| crystal | space group | case | method | remark | result | experiment |
|---|---|---|---|---|---|---|
| Ge₂C₃ | R3m | - | rev-vdW-DF2 | - | average volume per atom 11.4 Å3/atom | - |
| Cu₂InAlO₄ | P2/m | - | GGA-PBEsol | - | m_e* 0.57 mₑ | - |
| P | Cmce | +1.6% biaxial strain parallel to (010) | PBE+D3(BJ) | - | average volume per atom 18.2 Å3/atom | unstrained P (Cmce): volume = 19.03 Å³/atom (293 K, diffraction) |
| TaVS₅ | Amm2 | - | SevenNet-0 (machine-learned potential) | - | heat of formation -0.48 eV/atom | - |
| NbAl5 | P6322 | - | PET-OMAD-S (machine-learned potential) | - | lowest optical phonon frequency at Γ (imaginary shown as negative) 150.8 cm^-1 | - |
| Mn₆SnGeC₂ | P4/mmm | - | GGA-PBE | - | D(E) averaged from about 0.2 eV below to about 0.2 eV above E_F 0.759 states/eV per atom; spin polarization around the Fermi energy -38.62 %; largest local spin magnetic moment μ_spin 1.272 Bohr magnetons | - |
| SrCaTa₂O₆ | Imm2 | -2.4% biaxial strain parallel to (001) | LDA | - | D(E) averaged from about 0.2 eV below to about 0.2 eV above E_F 0.272 states/eV per atom | - |
| rock-salt InN | - | - | LDA | - | shear modulus (VRH average) 111.2 GPa; isotropic Young's modulus in the Voigt–Reuss–Hill (VRH) scheme 280.2 GPa; elastic stiffness constant C11 310.8 GPa; elastic stiffness constant C12 136.5 GPa; elastic stiffness constant C44 130.9 GPa | - |
| In₆Al₂N₇P | Cm | - | PET-OMat-S (machine-learned potential) | - | compression modulus 115 GPa | - |
| TiSe2 | P63/mmc | at 2 GPa | PBE+D3(BJ) | - | average volume per atom 20.3 Å3/atom | TiSe2 (P-3m1) at ambient pressure: volume = 21.80 Å³/atom (diffraction) |
| NiAl4 | C2/m | - | EAM (force field) | - | average volume per atom 14.4 Å3/atom | - |
| Fe2O3 | R-3c | -4.5% biaxial strain in the (0001) plane | WC | - | D(E) averaged from about 0.2 eV below to about 0.2 eV above E_F 0.706 states/eV per atom; spin polarization around the Fermi energy -98.71 %; largest local spin magnetic moment μ_spin 0.897 Bohr magnetons | unstrained Fe2O3 (α, R-3c): ordered moment = 4.9 μB (for Fe, 4.2 K) |
| Ba2CaTeO6 | I4/m | - | LDA | - | lowest optical phonon frequency at Γ (imaginary shown as negative) 23.30 cm^-1; mean electronic dielectric constant ε_∞ 4.014; directionally averaged long-wavelength refractive index 2.004; birefringence n_∥ − n_⊥ relative to the optic axis 0.007 | - |
| gamma-InSe | - | +3% axial strain in the [0001] direction | PBE+D3(BJ) | - | unit-cell edge length a 4.022 Å; c-axis lattice parameter 25.65 Å; density ρ 5.372 g cm⁻³; mean nearest-neighbor separation 2.661 Å; shortest center-to-vertex distance in the Se coordination polyhedron 2.661 Å; maximum first-shell Se–neighbour separation r_max 2.662 Å | unstrained InSe (gamma polytype, rhombohedral, R3m): a = 4.002, c = 24.961 Å (X-ray diffraction); unstrained InSe (rhombohedral, R3m): density = 5.59 g/cm³ |
| AgZn | R-3m | - | r2SCAN+rVV10 | - | D(E) averaged from about 0.2 eV below to about 0.2 eV above E_F 0.255 states/eV per atom; Fermi-surface average of v_F 13.19 10⁵ m/s | - |
| TlAlF₄ | I4/mcm | - | GGA-PBEsol | - | m_e* 0.54 mₑ | - |
| Ti₅NbO₁₀ | Amm2 | - | MACE-MPA-0 (machine-learned potential) | - | lowest optical phonon frequency at Γ (imaginary shown as negative) 36.08 cm^-1 | - |
| Ga₂InAsSb₂ | P3m1 | - | PBEsol+D3(BJ) | doubtful: it includes the strain energy of another functional's geometry | heat of formation -0.03 eV/atom | - |
| In₂Al₃P₂As₃ | R3m | -0.5% biaxial strain parallel to (11-20) | GGA-PBEsol | - | average volume per atom 23.7 Å3/atom | - |
| WMnCo2P2 | Pmn21 | +1% biaxial strain in the (100) plane | GGA-PBEsol | - | net spin moment 0.55 μ_B/atom | - |
| CdHg₂Zn₃Te₆ | Cm | - | PBE+D3 | - | average volume per atom 31.9 Å3/atom | - |
| GaBAsSb | R3m | on the lattice of GaBPSb | optB88-vdW | - | D(E) averaged from about 0.2 eV below to about 0.2 eV above E_F 0.425 states/eV per atom | - |
| Sn2GeSiO8 | Pm | +0.75% biaxial strain in the (001) plane | GW (G₀W₀@PBE) | - | calculated smallest direct gap 3.207 eV | - |
| MgCd2Ca2HgO6 | Cm | - | SevenNet-l3i5 (machine-learned potential) | - | lowest optical phonon frequency at Γ (imaginary shown as negative) 45.11 cm^-1 | - |
| InAlPSb | R3m | +1.5% biaxial strain parallel to (0001) | LDA | - | D(E) averaged from about 0.2 eV below to about 0.2 eV above E_F 0.054 states/eV per atom; strain-induced change in total energy 4.081 meV per atom; average in-plane normal stress (+ tensile, − compressive) 1.670 GPa | - |
| Zn₂SeTe | P3m1 | biaxially strained by -1.5% in the (11-20) plane, cell otherwise fixed | PBEsol+U | - | calculated E_g 0.82 eV | unstrained ZnSe0.5Te0.5 (alloy, F-43m): band gap = 2.12 eV |
| LiO₄I | I4₁/a | - | GGA-PBEsol | doubtful | lowest optical phonon frequency at Γ (imaginary shown as negative) 13.42 cm^-1 | - |
| NaLiTa₂O₆ | R3 | +1.5% uniaxial deformation along [0001], cell otherwise fixed | GGA-PBE | - | strain-induced change in total energy 1.524 meV per atom; σ_uniaxial (tensile > 0) 3.174 GPa | - |
| Ag2CoMnO4 | I-4m2 | - | PET-OMat-S (machine-learned potential) | without LO-TO splitting | highest optical phonon frequency at Γ 437 cm^-1 | - |
| CuAu-type InGaAs₂ | - | - | PET-OMat-S+D3(BJ) (machine-learned potential) | - | average volume per atom 25.7 Å3/atom | - |
| TiReS₄ | - | isolated sheet, biaxial strain ε_∥ = -0.75% | GGA-PBE | - | calculated E_g 0.00 eV | - |
| ScGe₂SbTe₅ | P3m1 | +0.8% axial strain in the [1-100] direction | HSE | - | calculated smallest direct gap 0.633 eV | - |